Simulation summary

According to GGA-PBE, bcc titanium (at 5 GPa) has a cell parameter a of 3.208 angstrom, a ρ_calc of 4.815 g cm⁻³, a nearest-neighbor distance averaged over all atoms of 2.778 angstrom, a shortest bond length from Ti to its first coordination sphere of 2.778 angstrom, a d_max from Ti to its first coordination shell of 2.778 angstrom and a change in cell volume of -4.252 %. In the lab, Ti (β (bcc), Im-3m) at ambient pressure shows a = 3.307 Å (above 900 °C). In the lab, Ti (β, bcc, Im-3m) at ambient pressure shows a density of 4.32 g/cm³ (high-temperature phase, actual measurement temperature unclear).
According to PBE+D3(BJ), TaWAs2Cl2 (space group P-6m2, #187) (at 2 GPa) has a cell parameter a of 3.002 angstrom, a length of lattice vector c of 13.67 angstrom, a ρ_calc of 9.115 g cm⁻³, a nearest-neighbor distance averaged over all atoms of 2.616 angstrom, a shortest bond length from W to its first coordination sphere of 2.525 angstrom and a d_max from W to its first coordination shell of 2.525 angstrom.
At the GGA-PBEsol level, Na4AuBiS4 (space group C2/m) shows a cell parameter a of 13.93 angstrom, a b of 3.868 angstrom, a length of lattice vector c of 11.14 angstrom, a ρ_calc of 4.340 g cm⁻³, a nearest-neighbor distance averaged over all atoms of 2.666 angstrom and a β (conventional cell) of 127.0 deg.
According to GGA-PBE, Ba2TaSnO6 (space group P4/mmm) (at 2.5 GPa) has a cell parameter a of 4.161 angstrom, a length of lattice vector c of 8.455 angstrom, a ρ_calc of 7.604 g cm⁻³, a nearest-neighbor distance averaged over all atoms of 2.214 angstrom and an average distance from the Ba site to its 12 nearest neighbors of 2.960 angstrom.
At the GGA-PBEsol level, otavite (cadmium carbonate) (space group R-3c, #167) shows a cell parameter a of 4.960 angstrom, a length of lattice vector c of 16.18 angstrom, a ρ_calc of 4.984 g cm⁻³, a nearest-neighbor distance averaged over all atoms of 1.495 angstrom, a shortest bond length from C to its first coordination sphere of 1.294 angstrom and a d_max from C to its first coordination shell of 1.294 angstrom. Measurements on it find a = 4.93, c = 16.27 Å (G0_2 (calcite type)) and a density of 5.0265 g/cm³ (otavite, X-ray).
At the PBE+D3(BJ) level, 1T-titanium diselenide (space group P-3m1, #164) (ε_biax = +2% in the (0001) plane) shows a cell parameter a of 3.551 angstrom, a length of lattice vector c of 5.801 angstrom, a ρ_calc of 5.393 g cm⁻³, a nearest-neighbor distance averaged over all atoms of 2.556 angstrom, a shortest bond length from Se to its first coordination sphere of 2.556 angstrom and a d_max from Se to its first coordination shell of 2.556 angstrom. Experimentally, unstrained TiSe2 (CdI2 type, P-3m1) has a = 3.535 Å. Experimentally, unstrained TiSe2 (hexagonal, P-3m1) has a density of 5.26 g/cm³.
According to GGA-PBEsol, NiVTe4 (space group P2_1/m, #11) (+1.2% [010] uniaxial strain) has a cell parameter a of 6.108 angstrom, a b of 3.626 angstrom, a length of lattice vector c of 12.93 angstrom, a ρ_calc of 7.199 g cm⁻³, a nearest-neighbor distance averaged over all atoms of 2.563 angstrom and a shortest bond length from Te to its first coordination sphere of 2.532 angstrom.
According to GGA-PBE, Hf2Zr3O10 (space group R-3m, #166) (-3% [0001] uniaxial strain) has a cell parameter a of 3.649 angstrom, a length of lattice vector c of 42.84 angstrom, a ρ_calc of 7.974 g cm⁻³, a nearest-neighbor distance averaged over all atoms of 2.161 angstrom, a shortest bond length from Hf to its first coordination sphere of 2.143 angstrom and a d_max from Hf to its first coordination shell of 2.213 angstrom.
At the r²SCAN level, MgHfHg6 (space group P-6m2, #187) shows a cell parameter a of 6.428 angstrom, a length of lattice vector c of 4.808 angstrom, a ρ_calc of 13.57 g cm⁻³, a nearest-neighbor distance averaged over all atoms of 3.009 angstrom, a shortest bond length from Hg to its first coordination sphere of 3.008 angstrom and a d_max from Hg to its first coordination shell of 3.297 angstrom.
According to rev-vdW-DF2, SnMgS2 (space group P4mm, #99) (at 4 GPa) has a cell parameter a of 4.800 angstrom, a length of lattice vector c of 14.83 angstrom, a ρ_calc of 4.026 g cm⁻³, a nearest-neighbor distance averaged over all atoms of 2.553 angstrom and an average distance from the S site to its 4 nearest neighbors of 2.597 angstrom.
According to r2SCAN+D3(BJ), Sb2SeTe2 (space group R3m) (-1% uniaxial strain along [11-20]) has a cell parameter a of 4.193 angstrom, a length of lattice vector c of 30.26 angstrom, a ρ_calc of 6.289 g cm⁻³, a nearest-neighbor distance averaged over all atoms of 2.939 angstrom, a shortest bond length from Sb to its first coordination sphere of 2.813 angstrom and a d_max from Sb to its first coordination shell of 3.172 angstrom.
At the GGA-PBEsol level, Pt2GeSi (space group Pmc21) shows a cell parameter a of 3.652 angstrom, a b of 6.030 angstrom, a length of lattice vector c of 5.661 angstrom, a ρ_calc of 13.07 g cm⁻³, a nearest-neighbor distance averaged over all atoms of 2.441 angstrom and a shortest bond length from Pt to its first coordination sphere of 2.404 angstrom.
According to GGA-PBE, HfTa3O8 (space group Immm, #71) (at 3 GPa) has a cell parameter a of 6.003 angstrom, a b of 6.887 angstrom, a length of lattice vector c of 7.002 angstrom, a ρ_calc of 9.744 g cm⁻³, a nearest-neighbor distance averaged over all atoms of 2.028 angstrom and an average distance from the Ta site to its 6 nearest neighbors of 2.051 angstrom.
According to GGA-PBEsol, W3MoCrN5 (space group P3m1, #156) (-0.5% [0001] uniaxial strain) has a cell parameter a of 2.827 angstrom, a length of lattice vector c of 13.95 angstrom, a ρ_calc of 13.23 g cm⁻³, a nearest-neighbor distance averaged over all atoms of 2.131 angstrom, a shortest bond length from W to its first coordination sphere of 2.129 angstrom and a d_max from W to its first coordination shell of 2.195 angstrom.
At the GGA-PBEsol level, Mo5CrN6 (space group C2/m) (-3% biaxial strain in the (001) plane) shows a cell parameter a of 14.16 angstrom, a b of 2.727 angstrom, a length of lattice vector c of 5.660 angstrom, a ρ_calc of 9.356 g cm⁻³, a nearest-neighbor distance averaged over all atoms of 2.084 angstrom and a shortest bond length from Mo to its first coordination sphere of 2.080 angstrom.
At the GGA-PBE level, GeFe2O4 (space group Fd-3m) (-0.8% uniaxial strain along [111]) shows a cell parameter a of 8.448 angstrom, a ρ_calc of 5.472 g cm⁻³, a nearest-neighbor distance averaged over all atoms of 1.894 angstrom, a shortest bond length from O to its first coordination sphere of 1.802 angstrom, a d_max from O to its first coordination shell of 1.802 angstrom and a mean lateral strain ε_lat of 0.315 %. Experimentally, unstrained GeFe2O4 (Fd-3m) has a = 8.405 Å (8 K, synchrotron X-ray powder diffraction). Experimentally, unstrained GeFe2O4 (spinel, Fd-3m) has a density of 5.55 g/cm³.